DFT results

compound & space group & method & result & measured \\
\hline
orthorhombic CGe7Si8 & Amm2, orthorhombic & TPSS & average DOS within approximately ±0.4 eV of the Fermi level 0.061 states/eV per atom & - \\
V4GaS8 & F-43m & DFT-LDA & average DOS within approximately ±0.4 eV of the Fermi level 0.731 states/eV per atom; maximum local spin moment 0.003 μB & V4GaS8 (rhombohedral lacunar spinel, R3m): ordered moment = 0.22 μB (for V, 1.5 K, powder neutron diffraction) \\